Cu (space group No. 225) by PBE -> elastic stiffness coefficient c44 78.35 GPa, Poisson's ratio (Voigt–Reuss–Hill average) 0.339, v_L (polycrystal) 4.843 km s⁻¹, transverse acoustic velocity v_T in polycrystalline form 2.393 km s⁻¹, θ_D^el 349.4 K; vs expt.: C44 = 75.42 GPa (295 K, reviewed average of published adiabatic measurements), Poisson's ratio = 0.34 (isotropic), longitudinal speed of sound = 4759 m/s (293 K), transverse speed of sound = 2.27 km/s (298 K), Debye temperature = 315 K (3-layer polytype, calorimetric, Debye curve matched to heat capacity at half of 3R)
HfO₂ (space group No. 137), (001) plane strained biaxially by +2%, remaining dimensions unchanged by CHGNet 0.3.0 (machine-learned potential) -> lowest optical-branch frequency at the BZ center (negative for an imaginary mode) -117.5 cm⁻¹
SnGe (space group No. 51), -1.6% strain applied along the [100] axis by PET-OMAD-S (machine-learned potential) -> E(ε) − E(0) 1.323 meV per atom, longitudinal stress in uniaxial tension (+) or compression (−) -0.910 GPa
In₂SeS, freestanding sheet by PBEsol+D3 -> E_vac − E_VBM 6.16 eV
Pb₂GeS₃ (space group No. 164) by SevenNet-l3i5 (machine-learned potential) -> B_0 58 GPa
PtTi₂ZrSi₄ (space group No. 6), -1.5% (001) biaxial strain by PBE -> electronic density of states near the Fermi level (within about 0.2 eV) 0.539 states/eV per atom
Bi₂Ca₂Ba (space group No. 164) by PET-OMat-S (machine-learned potential) -> lowest optical-branch frequency at the BZ center (negative for an imaginary mode) 50.86 cm⁻¹
Ru₃CaSr₂O₉ (space group No. 123) by r2SCAN -> calculated band gap 0.00 eV